First-principles data

## Ta₂Nb₄C₃ (C2/m, monoclinic), C2/m-type order, 39% pairs of dissimilar atoms
SevenNet-0 (machine-learned potential) results
volume: 14.2 Å³ per atom

## Se₅S (P1, triclinic), +1% uniaxial strain parallel to [001]
DFT (LDA) results
E_strain: 0.499 meV/atom
uniaxial stress σ (positive in tension): 0.727 GPa

## Rb₂SbNbO₆ (Fm3̄m, cubic)
PET-OMAD-S (machine-learned potential) results
softest optical mode frequency at q = 0 (negative if unstable): 139.3 cm^-1

## MoS₂, two-dimensional structure, in-plane strain: +1.6%, biaxial
DFT-PBEsol results
remark: without LO-TO splitting
highest phonon wavenumber at q = 0 (without LO–TO splitting): 465 cm^-1

## ST12 Ge, +1.2% uniaxial strain parallel to [110]
DFT-PBE results
unit-cell edge length a: 6.039 angstrom
unit cell dimension c: 7.156 angstrom
ρ: 5.546 g/cm³
mean nearest-neighbour distance: 2.526 angstrom
minimum first-shell coordination distance d_min of Ge: 2.525 angstrom
distance from Ge to its farthest first-shell neighbor: 2.556 angstrom
measured: Ge (γ, tP12, P43212): density = 5880 kg/m³ (metastable, decompressed from high pressure); unstrained Ge (st12, P43212): a = 5.93, c = 6.98 Å

## ordered TiSi₀.₅Ge₀.₅ (Pmmm, orthorhombic)
DFT-PBE results
distance from Si to its farthest first-shell neighbor: 2.925 angstrom

## Co₂Ni₂Cu (R3m, rhombohedral)
DFT-r2SCAN results
electronic density of states near the Fermi level (within about 0.2 eV): 0.906 states/eV per atom
spin polarization ratio near the Fermi energy: -70.47 %
maximum spin magnetic moment on a single atom: 1.871 Bohr magnetons

## TlCuTiN₂ (P4̄m2, tetragonal)
PET-OMat-S (machine-learned potential) results
remark: without LO-TO splitting
highest phonon wavenumber at q = 0 (without LO–TO splitting): 494 cm^-1

## V2W2SSe7 (P3m1)
r²SCAN+D3(BJ)-ATM results
remark: doubtful: it includes the strain energy of another functional's geometry
E_f: -0.76 eV atom⁻¹

## ordered PbZr₀.₅Hf₀.₅O₃ (Cm, monoclinic)
DFT-PBE results
remark: without LO-TO splitting
highest phonon wavenumber at q = 0 (without LO–TO splitting): 696 cm^-1

## NaBiS₂ (I4₁/amd, tetragonal), under biaxial strain of +3% in the (001) plane, other dimensions fixed
DFT-PBEsol results
calculated band-gap energy: 0.83 eV
measured: NaBiS2 (alloy, Fm-3m): band gap = 1.4 eV (nanostructure, optical absorption)

## hexagonal La₂O₃ (P3̄m1, trigonal), +1% (0001) biaxial strain
DFT-HSE06 results
calculated band-gap energy: 5.16 eV
measured: unstrained La2O3 (P-3m1): band gap = 5.4 eV (single crystal, optical absorption edge)

## antiperovskite Fe3RhN (Pm-3m), +1% biaxial strain in the (001) plane
DFT-PBEsol results
electronic density of states near the Fermi level (within about 0.2 eV): 1.071 states/eV per atom
spin polarization ratio near the Fermi energy: -19.45 %
maximum spin magnetic moment on a single atom: 2.453 Bohr magnetons
E_strain: 2.654 meV/atom
⟨σ_∥⟩ (tension positive): 3.940 GPa

## Mg₄Ag₃Au (Im3̄m, cubic)
EAM (force field) results
volume: 19.5 Å³ per atom

## MnTe (P6₃/mmc, hexagonal), P = 4 GPa
DFT-PBEsol results
remark: doubtful
electronic density of states near the Fermi level (within about 0.2 eV): 0.579 states/eV per atom

## InGa₂Sb₃ (Imm2, orthorhombic)
DFT-PBE results
E_f: -0.14 eV atom⁻¹

## PbGeCSi (P3m1), -1.2% biaxial strain in the (0001) plane
DFT-PBEsol results
E_strain: 3.818 meV/atom
⟨σ_∥⟩ (tension positive): -2.516 GPa

## TiSiO4 (Cmmm)
DFT-PBE results
E_f: -2.78 eV atom⁻¹

## TaAs (I4₁md, tetragonal), -1.5% (001) biaxial strain
SevenNet-0+D3(BJ) (machine-learned potential) results
remark: without LO-TO splitting
highest phonon wavenumber at q = 0 (without LO–TO splitting): 237 cm^-1
measured: unstrained TaAs (non-centrosymmetric body-centred tetragonal, I41md): highest zone-centre phonon = 260.9 cm⁻¹ (single crystal, 300 K, polarized Raman scattering)

## MnS (P6₃/mmc, hexagonal), P = 7.5 GPa
PET-OMat-S (machine-learned potential) results
volume: 13.5 Å³ per atom
measured: MnS (F-43m) at ambient pressure: volume = 21.95 Å³/atom (diffraction)

## NaAg₃Li₄S₄ (P4̄3m, cubic), +2% (001) biaxial strain
HSEsol results
calculated minimum direct band gap: 1.921 eV

## BaSrHfZrO6 (P2/m), at 8 GPa
DFT (LDA) results
hole eff. mass (directional harmonic avg.): 1.191 mₑ

## orthorhombic WP₂
PET-OMAD-S (machine-learned potential) results
volume: 14.5 Å³ per atom
measured: volume = 14.64 Å³/atom (diffraction)

## HfSnO₄ (Cmmm, orthorhombic), -2.25% (001) biaxial strain
GW (G₀W₀@PBE) results
calculated minimum direct band gap: 4.275 eV

## TiSnS4 (P-3m1)
PBE+D3(BJ) results
volume: 20.5 Å³ per atom

## Fe₅NiO₈ (R3̄m, rhombohedral), -0.75% (101̄0) biaxial strain
DFT-PBE results
remark: not the ground state; doubtful
electronic density of states near the Fermi level (within about 0.4 eV): 0.695 states/eV per atom
spin polarization ratio near the Fermi energy: -92.81 %
maximum spin magnetic moment on a single atom: 3.482 Bohr magnetons
E_strain: 0.833 meV/atom
⟨σ_∥⟩ (tension positive): -1.737 GPa

## MoCrS₂Se₂ (P3m1, trigonal), -1.2% (0001) biaxial strain
HSE03 results
calculated band-gap energy: 0.52 eV

## ordered AlP₀.₂₅As₀.₇₅ (Cm, monoclinic)
LAK results
volume: 22.8 Å³ per atom

## InTe₂ (P3̄m1, trigonal), -1% (001) biaxial strain
DFT-PBE results
unit-cell edge length a: 4.339 angstrom
unit cell dimension c: 5.619 angstrom
ρ: 6.707 g/cm³
mean nearest-neighbour distance: 3.012 angstrom
minimum first-shell coordination distance d_min of In: 3.012 angstrom
distance from In to its farthest first-shell neighbor: 3.012 angstrom

## MgTiO₃ (C2/m, monoclinic)
rigid-ion Morse (force field) results
volume: 11.4 Å³ per atom
measured: MgTiO3 (R-3): volume = 10.25 Å³/atom (diffraction)

## In₂AlN₃ (Imm2, orthorhombic)
DFT-PBEsol results
remark: doubtful
hole eff. mass (directional harmonic avg.): 0.210 mₑ

## ordered Mg₀.₇₅Zn₀.₂₅S (Pm3̄m, cubic)
SevenNet-0 (machine-learned potential) results
G_VRH: 36.32 GPa
polycrystalline Young's modulus (Hill): 93.35 GPa
stiffness matrix element C11: 106.1 GPa
stiffness matrix element C12: 55.51 GPa
stiffness matrix element C44: 46.30 GPa
ν_VRH: 0.285